Computed values

According to DFT-PBEsol, rutile TiO2 (P42/mnm) (at a pressure of 7.5 GPa) has a volume of 10.0 Å³/atom. In experiments on TiO2 (P42/mnm) at ambient pressure, the volume is 10.41 Å³/atom (diffraction). At the MACE-MPA-0+D3(BJ) (machine-learned potential) level, ordered Ge2.5Si0.5N4 (R-3m) shows a volume of 9.7 Å³/atom. According to Stillinger-Weber (force field), ordered HgTe0.75Se0.25 (P-43m) (+1.6% strain applied along the [110] axis) has a volume of 32.4 Å³/atom. According to PET-OMAD-S (machine-learned potential), Sc3InAl2N6 (P3m1) has a volume of 10.4 Å³/atom. At the DFT (LDA) level, TaZrP2 (P3m1) (at 6 GPa) shows a volume of 19.3 Å³/atom. According to LAK, In3Ga3AlSb7 (R3m) has a volume of 33.7 Å³/atom. At the DFT-PBE level, Cr2Mn2C (P4/mmm) shows a volume of 10.5 Å³/atom. At the DFT-PBEsol level, InGaZnO4 (R3m) shows a volume of 11.7 Å³/atom. According to DFT-PBE, Ta2Nb3N5 (P-6m2) has a volume of 10.9 Å³/atom. According to r2SCAN+D3(BJ), AgAlO2 (P4/mmm) has a volume of 12.0 Å³/atom. In experiments on AgAlO2 (P63/mmc), the volume is 11.09 Å³/atom (diffraction). At the GFN1-xTB (tight binding) level, TaTi4C5 (R-3m) (+1.5% biaxial strain in the (0001) plane) shows a volume of 9.5 Å³/atom. At the PET-OMAD-S+D3(BJ) (machine-learned potential) level, ordered GaTe0.25Se0.75 (P3m1) shows a volume of 24.1 Å³/atom. According to DFT-PBEsol, WMo2N3 (P-3m1) (-0.8% (0001) biaxial strain) has a volume of 9.8 Å³/atom. According to revTPSS, cubic perovskite PbZrO3 has a volume of 14.5 Å³/atom. Experimentally, PbZrO3 (Pbam) has a volume of 14.27 Å³/atom (100 K, diffraction). According to DFT-PBE, TaTiC2 (R-3m) (+2.4% strain applied along the [1-100] axis) has a volume of 10.9 Å³/atom. According to DFT-PBE, HfSiC2 (P3m1) has a volume of 13.3 Å³/atom. At the DFT-PBE level, Li4Zn4AsP3 (P-43m) shows a volume of 16.3 Å³/atom. At the PW91 level, InGa2Sb3 (P3m1) shows a volume of 32.5 Å³/atom. At the PET-OMAD-S (machine-learned potential) level, MgZnW2O6 (R3) shows a volume of 10.5 Å³/atom. According to PBE+U, Sr2BiNiO5 (Ima2) has a volume of 16.1 Å³/atom. According to DFT-r2SCAN, SbGa2PAs2 (Cm) has a volume of 24.4 Å³/atom. At the MACE-MPA-0 (machine-learned potential) level, Mg7Ta (Fm-3m) shows a volume of 21.0 Å³/atom. At the DFT-PBEsol level, KLiH2O2 (P-4m2) shows a volume of 11.3 Å³/atom. At the MACE-MPA-0 (machine-learned potential) level, SnSiO4 (Pmn21) shows a volume of 10.2 Å³/atom.